Computed values

## Ti3SnC (Pm-3m)
PBEsol, harmonic results
lowest optical phonon at Γ (negative if imaginary) by PBEsol: 170 cm⁻¹
highest phonon at Γ without the LO shift by PBEsol: 640 cm⁻¹
lowest phonon among the waves that double the cell (negative if imaginary) by PBEsol: -85 cm⁻¹
most imaginary phonon (negative, or 0 if there is none) by PBEsol: -85 cm⁻¹
top of the phonon spectrum by PBEsol: 643 cm⁻¹

## CaAgP (P-62m)
DFT (r2SCAN) results
volume: 20 Å³/atom
experiment: volume = 19.93 Å³/atom (diffraction)

## SrIn2 (P63/mmc)
r2SCAN+rVV10 results
density: 6.02 g/cm³
cohesive energy: 3.04 eV/atom
states at Fermi level: 0.098 per eV per atom

## Ti6Si2B (P-62m), (20-21) surface
DFT (r2SCAN) results
surface energy: 2.4 J/m2

## Ca2NCl (R-3m)
r2SCAN+rVV10 results
formation energy: -1.9 eV/atom

## ordered In0.5Al0.5Sb (P-4m2)
hybrid DFT (HSE06) results
computed band gap: 1.3 eV

## Sr3Pt4In4 (Immm), (1 1 4) surface plane
DFT (r2SCAN) results
surface energy: 0.8 J/m2

## Ti7AgAl24 (P4/mmm)
DFT (r2SCAN) results
formation energy: -0.4 eV/atom

## TlCr3O8 (C2/m)
hybrid DFT (HSE06) results
formation energy: -1.6 eV/atom

## Y4BSe3 (R-3m), (01-15) surface plane
DFT (r2SCAN) results
work function: 2.6 eV

## Hf5MoN6 (C2/m)
DFT (r2SCAN) results
density: 13.04 g/cm³
energy above competing phases: 105 meV/atom
cohesive energy: 7.16 eV/atom
states at Fermi level: 0.37 per eV per atom

## BaGa2As2 (P21/c)
the study of doping limits (r2SCAN+rVV10, against HSE06's band edges) results
n-type doping limit below the conduction-band bottom: 0.26 eV
p-type doping limit above the valence-band top: -0.47 eV